{"compound": "monoclinic AlB2As3", "space_group": "Cm", "method": "DFT-r2SCAN", "volume per atom [Å3/atom]": 16.6}
{"compound": "tetragonal LaRh2AsP", "space_group": "I4mm", "method": "DFT-PBEsol", "volume per atom [Å3/atom]": 17.7}
{"compound": "tetragonal KAlTe2", "space_group": "I4/mcm", "method": "DFT-HSE06", "calculated Eg^dir [eV]": 2.563}
{"compound": "hexagonal manganese disilicide", "space_group": "P6422", "method": "DFT-r2SCAN", "ΔEf [eV/atom]": -0.14}
{"compound": "rhombohedral Cu4Ni2Sn3Sb3", "space_group": "R32", "system": "biaxially strained by +2% in the (11-20) plane", "method": "DFT-PBEsol", "remark": "without LO-TO splitting", "highest Γ-point phonon frequency [cm^-1]": 227}
{"compound": "monoclinic ScSb2Se2S2Br", "space_group": "C2/m", "method": "DFT-HSE06", "remark": "doubtful: it includes the strain energy of another functional's geometry", "mixing energy relative to ScSb2S4Br and ScSb2Se4Br in the C2/m structure [meV atom⁻¹]": -11.96}
{"compound": "monoclinic Ba2BiTaO6", "system": "-2% [001] uniaxial strain", "method": "GLLB-SC", "calculated Eg^dir [eV]": 4.279, "measured": "Ba2BiTaO6 (R-3): band gap 3.2 eV (film, 40 nm, optical absorption)"}
{"compound": "rhombohedral Li3MoS3F3", "space_group": "R3", "method": "DFT-PBEsol", "remark": "doubtful: the cell is unstable against strain in DFT", "C11 [GPa]": 19.77, "C12 [GPa]": 81.31, "C13 [GPa]": 17.07, "C33 [GPa]": 45.55, "C44 [GPa]": -0.62}